ScGaAs2 in P3m1, at 4 GPa; GGA-PBE; unit-cell edge length a: 4.086 Å; c lattice constant: 6.902 Å; mass density: 4.402 g/cm³; average distance from each atom to its closest neighbor: 2.492 Å; mean Ga-site bond distance (CN = 4): 2.485 Å
trigonal GaInNSb in P3m1, at 1.5 GPa; rVV10; mean atomic volume: 20.5 Å³/atom
cubic perovskite CaNbO3 in Pm-3m; GGA-PBEsol; formation energy from the elements: -2.86 eV atom⁻¹
La2ZnPbO6 in P4/mmm; GGA-PBEsol; mean atomic volume: 13.6 Å³/atom
monoclinic La₃Sc₂N₅ in C2/m, at 6 GPa; PET-OMAD-S (machine-learned potential); mean atomic volume: 14.6 Å³/atom
monoclinic CoAgCu₄ in Cm; GGA-PBEsol; magnetic moment: 0.24 μ_B/atom
orthorhombic Pb₂GeSiO₈ in Pmmm; GGA-PBE; mean atomic volume: 11.7 Å³/atom
hexagonal-diamond Ge; r²SCAN; wavenumber of the lowest-lying optical phonon at the Brillouin zone centre (negative if imaginary): 54.84 cm⁻¹
monoclinic Cd₂MnTe₃ in Cm, uniaxial strain ∥ [010]: +3%; PBEsol+U; magnetic moment: 0.00 μ_B/atom
rhombohedral ZrSi₂N₄ in R3m; PET-MAD-S 1.6 (machine-learned potential); mean atomic volume: 10.5 Å³/atom
hexagonal GaB₅N₃P₃ in P6̄m2, at 2 GPa; HSE06@PBE; theoretical bandgap energy: 0.88 eV
cubic LiPdAl₂ in Fm3̄m, at 5 GPa; PET-MAD-S 1.6 (machine-learned potential); polycrystalline longitudinal sound velocity: 6.310 km/s; aggregate shear-wave velocity V_S: 3.566 km/s; θ_D from the mean sound velocity: 498.1 K
HfZrN2 in Pmma; LDA; DOS near E_F (about ±0.4 eV): 0.255 states/eV per atom
Bi5AsSe3Te3 in P3m1; SevenNet-0+D3(BJ) (machine-learned potential); Voigt–Reuss–Hill shear modulus: 11.21 GPa; VRH Young's modulus: 31.18 GPa; single-crystal elastic constant C11: 69.52 GPa; single-crystal elastic constant C12: 35.30 GPa; single-crystal elastic constant C13: 40.14 GPa; single-crystal elastic constant C33: 58.49 GPa
trigonal PtSSe in P3m1, 25% unlike-species pairs, P3m1 ordering; r²SCAN+D3(BJ); DOS near E_F (about ±0.4 eV): 0.167 states/eV per atom
trigonal HfZr₂CN₂ in P3m1; PET-OMAD-S (machine-learned potential); formation energy from the elements: -1.68 eV atom⁻¹
ZrTiC2 in P4/mmm; GGA-PBE; mean atomic volume: 11.7 Å³/atom
β-Ge3N4 in P63/m; r²SCAN (remark: doubtful); hole effective mass m_h* harmonically averaged over directions: 5.491 m0
cubic CdZn₃Se₄ in P4̄3m; GLLB-SC; average electron effective mass: 0.12 m0
monoclinic In₃AlGaN₅ in Cm; GGA-PBEsol; average electron effective mass: 0.07 m0
B1 LiCl; vdW-DF-C09; mean atomic volume: 16.6 Å³/atom; vs experiment: volume 17.00 Å³/atom (diffraction)
trigonal W₃ReSSe₇ in P3m1; PBE+D3(BJ); mean atomic volume: 19.3 Å³/atom
Na2Hf3Cl8 in R3m, on the lattice of Na2Ti3Cl8; GGA-PBEsol (remark: doubtful: the gap is so narrow that the bands may be inverted); average electron effective mass: 0.99 m0
PbSi2N4 in P21/m; GGA-PBEsol; bulk modulus K: 170 GPa